Simulation summary

crystal	space group	system	functional	remark	volume [Å³/atom]	expt.
L10 FeNi	P4/mmm	uniaxial strain ∥ [001]: +2%	PBEsol	-	11	unstrained FeNi (P4/mmm): volume = 11.49 Å³/atom (diffraction)
WO3	Pm-3m	-	PBE	-	14	WO3 (P21/c): volume = 13.24 Å³/atom (diffraction)
monoclinic ZrO2	P21/c	-	PBE	-	12	volume = 11.73 Å³/atom (298 K, diffraction)
orthorhombic Cd5S3SeTe	Imm2	at p = 4 GPa	PBE	-	27	-
trigonal MgB2Cl8	P-3m1	-	SevenNet-0+D3(BJ) (machine-learned potential)	-	25	-
orthorhombic Mg3AsBi	Cmme	at p = 1 GPa	PBE	-	27	-
PbSnO3	P4mm	-	LDA	-	13	PbSnO3 (Fd-3m): volume = 15.39 Å³/atom (diffraction)
monoclinic RuHfSr2O6	C2/m	+0.5% (100) biaxial strain	PBEsol	-	13	-
monoclinic ZnCd3Se4	Pm	-	r2SCAN	-	27	-
ZrGe2SiO8	C2	-1.5% biaxial strain in the (001) plane	SevenNet-l3i5 (machine-learned potential)	-	18	-
tetragonal RuNb	-	-	PBEsol	-	15	volume = 15.88 Å³/atom (diffraction)
hexagonal AlBP2	P-6m2	-	PBE+D3(BJ)	-	15	-
rhombohedral Hg5S3Se2	R3m	+2% (0001) biaxial strain	PW91	-	29	-
L12 PtAu3	Pm-3m	-0.5% uniaxial strain along [111]	MACE-MPA-0 (machine-learned potential)	-	17	-
SbAlPAs	P3m1	-	PBE+D3(BJ)	-	26	-
rock-salt GaAs	Fm-3m	-	PBEsol	-	19	GaAs (F-43m): volume = 22.59 Å³/atom (diffraction)
monoclinic ZrHfCl8	P2	-1.5% (001) biaxial strain	PET-OMAD-S+D3(BJ) (machine-learned potential)	-	25	-
RuAuGe2	Pmn21	-	PBE	-	17	-
InGaP2	P3m1	P3m1 order with 25% unlike pairs	LDA	-	22	-
rhombohedral ZrHfO4	R-3m	-	AM05	-	11	-
monoclinic CoIrMn2	C2/m	at p = 5 GPa	PBEsol	not the ground state	11	-
HfZr2NbO8	Pmm2	+2.4% biaxial strain in the (001) plane	PET-OMat-S (machine-learned potential)	-	12	-
trigonal SnAl2Fe6Si3	P3m1	-	PBE	-	14	-
rhombohedral CrPC	R-3m	at p = 1 GPa	rev-vdW-DF2	-	11	-
cubic CdMoTa2	Fm-3m	-	PBE	-	18	-
rhombohedral VTa2N3	R32	-	LDA	-	10	-
orthorhombic GaAlAs2	Pmn2_1	-	GFN1-xTB (tight binding)	-	23	-
monoclinic TiZrSiGe	Pm	at p = 6 GPa	MACE-MPA-0 (machine-learned potential)	-	16	-
Ru2GeSi	P21	-	PBE	-	14	-
orthorhombic GaB2As3	Imm2	-0.5% (001) biaxial strain	revPBE	-	17	-
tetragonal SnTi2BaS6	P4/mmm	at p = 2 GPa	PET-OMat-S (machine-learned potential)	-	22	-
tetragonal Zr4CBi4	I4/mmm	-	PBEsol	-	31	-